AsB$_{2}$Sb (R3m) by WC → electron effective mass m* 0.30 m_e
NaCl-type lithium hydride by GW (G₀W₀@PBE) → calculated direct gap E$_{g}$,dir 4.828 eV
MgZnO2 (P-6m2), -3% biaxial strain in the (0001) plane by GGA-PBEsol → polycrystalline longitudinal sound velocity 6.910 km s⁻¹, transverse wave speed c$_{T}$ in a polycrystalline solid 3.174 km s⁻¹, Debye temperature derived from elastic moduli 481.3 K
STeZn$_{2}$ (R3m), under uniaxial strain of -1% in the [0001] direction by PBE+U → directionally averaged hole effective mass (harmonic mean) 0.242 m_e, strain energy 0.746 meV/atom, axial stress under uniaxial loading (tensile positive) -0.924 GPa
NbRu$_{2}$Ti (P4/mmm) by LDA (VWN) → calculated energy band gap 0.0 eV
Sc4SeS3 (Pm-3m) by GGA-PBEsol → volume 18 Å^3/atom
antifluorite lithium selenide (Fm$\bar{3}$m) by PET-OMAD-S (machine-learned potential) → volume 18 Å^3/atom; vs experiment: volume 18.05 Å³/atom (diffraction)
CsCl-type HgLa (Pm$\bar{3}$m) by GGA-PBEsol → calculated density 9.971 g cm⁻³, mean nearest-neighbour (NN) spacing 3.324 Å, cell length a 3.838 Å, Hg-site bond length averaged over the 8 nearest neighbours 3.324 Å; vs experiment: a = 3.837 Å (diffraction)
beta-strontium cyanamide (R$\bar{3}$m), (0001) biaxial strain, ε = -0.8% by PET-OMAD-S (machine-learned potential) → volume 17 Å^3/atom; vs experiment: unstrained SrCN2 (R-3m): volume 17.12 Å³/atom (293 K, diffraction)
Be (beryllium) (P6$_{3}$/mmc) by GGA-PBE (remark: doubtful) → electronic DOS in a window of about ±0.4 eV centered on the Fermi energy 0.064 states/eV per atom
Al$_{2}$C$_{2}$TiW$_{3}$ (P3m1) by revPBE → electronic DOS in a window of about ±0.2 eV centered on the Fermi energy 0.431 states/eV per atom
NaAlSi (P4/nmm), -2% biaxial strain in the (001) plane by GGA-PBE → electronic DOS in a window of about ±0.2 eV centered on the Fermi energy 0.156 states/eV per atom
AsKZn (P6$_{3}$/mmc) by GGA-PBE → calculated energy band gap 0.5 eV
cubic cadmium telluride, (110) biaxial strain, ε = -1.5% by PBEsol+D3 → electron effective mass m* 0.05 m_e; vs experiment: unstrained CdTe (zincblende, F-43m): electron mass 0.11 m_e (300 K)
MgGeN$_{2}$ (magnesium germanium nitride) (R$\bar{3}$m), +3% (0001) biaxial strain, out-of-plane dimension fixed by GGA-PBEsol → directionally averaged hole effective mass (harmonic mean) 0.527 m_e, strain energy 27.70 meV/atom, average in-plane stress (tensile positive) 14.63 GPa
beta-cristobalite silica (I$\bar{4}$2d), +2% (001) biaxial strain, out-of-plane dimension fixed by GGA-PBEsol → calculated energy band gap 5.7 eV; vs experiment: SiO2 (P3221): optical gap 8.5 eV (the onset of absorption, not the exciton's peak, at 80 K, by optical absorption, on a single crystal)